Simulation summary

hexagonal close-packed Ti | EAM (force field) | volume per atom 17.9 Å3/atom; vs measured: volume 17.66 Å³/atom (diffraction)
Cu3PtCd8 (Pm-3m) | r2SCAN-L | volume per atom 21.1 Å3/atom